Simulation summary

According to PET-OMat-S (machine-learned potential), AlGa5P6 in Cm, no. 8 has a heat of formation of -0.5 eV/atom.

At the DFT (PBEsol) level, La4HfZr2O12 in R-3 shows a V/N of 13 Å³ per atom.

As measured, MoSi2 (I4/mmm) has a volume of 13.42 Å³/atom (diffraction). According to DFT-LDA, beta-MoSi2 in P6222, no. 180 has a V/N of 13 Å³ per atom.

At the r2SCAN meta-GGA level, Ge2O6Sn in C2/c, no. 15 (biaxially strained by +1% in the (001) plane) shows a V/N of 13 Å³ per atom.